Simulation summary

Within GGA-PBEsol, tetrairon mononitride [I4/mmm, No. 139] is found to have a K_0 of 198 GPa. When Fe4N (cubic, Pm-3m) is measured, the bulk modulus is 144.4 GPa (powder, 300 K, synchrotron XRD in diamond anvil cell).